DFT results

crystal  symmetry  system  observed  method  result
B3 MgTe  -  ε = -3.6% along [001], all other strain components zero  unstrained MgTe (F-43m): band gap 3.5 eV (quoted in the Experimental column of Table 1)  DSH  calculated Eg (direct) 3.817 eV
LaCuO2  P63/mmc  -  -  SevenNet-0 (machine-learned potential)  lowest ω_opt(Γ) (< 0 if imaginary) 32.98 1/cm
antifluorite Mg2Ge  Fm-3m  -  -  WC  lowest ω_opt(Γ) (< 0 if imaginary) 212.8 1/cm
indium gallium nitride InGaN2  No. 166  at 3 GPa  -  r²SCAN  unit cell dimension a 3.128 Å; cell length c 15.41 Å; density 8.108 g/cc; average nearest-neighbor distance 2.183 Å; shortest In nearest-neighbour distance 2.288 Å; distance from In to its farthest first-shell neighbor 2.288 Å